First-principles data

crystal & space group & case & method & remark & result & expt. \\
\hline
SnSi7 & P-43m & - & r²SCAN+rVV10 & - & net spin moment 0.0 Bohr magnetons per atom & - \\
RuCr7Nd8O24(201) surface & P-1, No. 2 & - & r²SCAN+U & 4f levels left out & IP 4.6 eV & - \\
Li2C2O2N8·4H2O & P-1, No. 2 & - & r²SCAN+D4 & - & mass density 1.82 g/cm^3; formation energy ΔE_cp relative to the most competing phases 319 meV atom⁻¹ & - \\
Co3Fe & Pm-3m, No. 221 & dilute Mg impurity & r2SCAN & - & solution energy of Mg relative to its pure element 0.64 eV; solution energy of Mg at the solubility limit 0.64 eV; lattice volume change per dissolved magnesium atom 4.2 Å^3 & - \\
IrNiHf4 & I422, No. 97 & - & r2SCAN & - & E_surf for the lowest-energy termination of the most easily formed face 1.99 J/m2; WF of the most easily formed facet in its most stable termination 3.37 eV & - \\
Ni8Si(301) surface & I4/mmm, No. 139 & - & r2SCAN & on (301), next to Ni & r2SCAN H2O* dissociation barrier 0.96 eV; dissociative adsorption barrier of gas-phase H2O (r2SCAN) 0.48 eV; r2SCAN energy of H2O fragments coadsorbed on neighboring sites -1.14 eV; r2SCAN transition-state energy for H2O dissociation 0.483 eV & - \\
ZrHf2N & Cmmm, No. 65 & - & r2SCAN & - & formation energy per atom -1.0 eV atom⁻¹ & - \\
Zn16Hf7VO32 & C2/m & - & r²SCANh & the magnetic order is undecided & highest magnetic moment on any atom 0.82 μ_B; net magnetization 0.02 T & - \\
GaMgAgTe3 & Cm, No. 8 & - & r2SCAN & - & theoretical band gap 0.6 eV & - \\
SnZn7Ca8O16 & Cm, No. 8 & - & r²SCANh & - & formation energy per atom -2.3 eV atom⁻¹ & - \\
GaBe2CuTe4 & I-42m, No. 121 & - & the study of doping limits (r²SCAN, against HSE06's band edges) & - & upper limit of the Fermi level under n-type doping, measured down from the CBM 0.739 eV; p-type pinning energy relative to the VBM 0.01 eV & - \\
antiperovskite La3InN & Pm-3m & (211) surface & r2SCAN & - & work function 2.5 eV & - \\
Ta2ZnSr3O9 & P-3m1, No. 164 & - & r²SCAN, harmonic & - & minimum optical phonon frequency at q = 0 (r2SCAN, imaginary given as negative) -70 cm^-1; maximum Γ-point phonon frequency ω_max (r²SCAN, no non-analytic term correction) 875 cm^-1; DFT (r2SCAN) frequency of the lowest-lying period-doubling lattice mode (imaginary taken as negative) -142 cm^-1; r2SCAN most negative phonon frequency (0 if no imaginary modes) -142 cm^-1; phonon cutoff frequency from r2SCAN 885 cm^-1 & - \\
BaTeO4 & P21/c, No. 14 & - & HSE06 & - & theoretical smallest direct gap 4.23 eV; theoretical SOC-corrected band gap 4.23 eV & - \\
Ti5Sn2 & C2/m & - & r2SCAN & - & mass density 6.20 g/cm^3; formation energy ΔE_cp relative to the most competing phases 32 meV atom⁻¹; atomization energy per atom 4.61 eV atom⁻¹; Fermi-level density of states 0.73 per eV per atom & - \\
Hf2TaMn3 & P63/mmc & - & r²SCAN+rVV10 & - & formation energy per atom -0.1 eV atom⁻¹ & - \\
CrNi14Ge & P4/mmm & - & r2SCAN & - & average volume per atom 11 Å³ per atom & - \\
cubic perovskite TaKO3(100) surface & - & - & r2SCAN & - & surface energy σ 0.9 J/m2 & - \\
SnPbTeSe & R3m, No. 160 & - & r²SCAN+rVV10 & - & formation energy per atom -0.5 eV atom⁻¹ & - \\
AuCdCsS2 & Cmme, No. 67 & - & evGW0 from r²SCAN & - & evGW0 direct band gap 4.20 eV & - \\
orthorhombic antiperovskite Ca3AsN & - & C(N) center & the study of a defect (r²SCAN+rVV10, against HSE06's band edges) & - & formation energy of the defect with the Fermi level at mid-gap, under growth conditions that favour it 1.66 eV & - \\
ordered Cd0.5Zn0.5Te0.25Se0.75 & C2, No. 5 & - & DD-r²SCANH with spin-orbit coupling & - & DD-r²SCANH direct–fundamental gap difference E_g,dir − E_g 0.00 eV & - \\
Cu15Mg8GeO32 & P1 & - & r²SCAN+U & the magnetic order is undecided & net spin moment 0.0 Bohr magnetons per atom & - \\
NbCaF6 & R-3m, No. 166 & - & HSE06 & - & theoretical smallest direct gap 2.33 eV; mass density 2.70 g/cm^3; formation energy ΔE_cp relative to the most competing phases -29 meV atom⁻¹ & - \\
CoV6Si(111) surface & Pm-3, No. 200 & non-spin-polarized & r2SCAN & - & surface energy σ 2.8 J/m2 & - \\
W3La2O12 & C2/c, No. 15 & - & r²SCAN, Reuss's bound at 300 K & - & r2SCAN Reuss-averaged bulk modulus at 300 K 61.3 GPa & bulk modulus = 63.4 GPa (powder, diamond-anvil-cell XRD to 6 GPa) \\
TiThO4 & I41/a, No. 88 & - & r²SCAN+rVV10 & - & bulk modulus B_0 178 GPa & - \\
Zr3Hf4B2C4N2 & C2/m, No. 12 & non-spin-polarized & r2SCAN & - & average volume per atom 14 Å³ per atom & - \\
Gd3YTa12O36 & Cm & - & r2SCAN & - & mass density 8.44 g/cm^3; formation energy ΔE_cp relative to the most competing phases 1 meV atom⁻¹; atomization energy per atom 7.41 eV atom⁻¹ & - \\
Nb5Sr4O15(100) surface & C2/m, No. 12 & - & r2SCAN & - & work function 2.9 eV & - \\
W23PdN48 & C222, No. 21 & - & r2SCAN & - & formation energy per atom -0.2 eV atom⁻¹ & - \\
perovskite GaGdO3 & - & - & r²SCAN+rVV10 & - & theoretical band gap 4.7 eV & - \\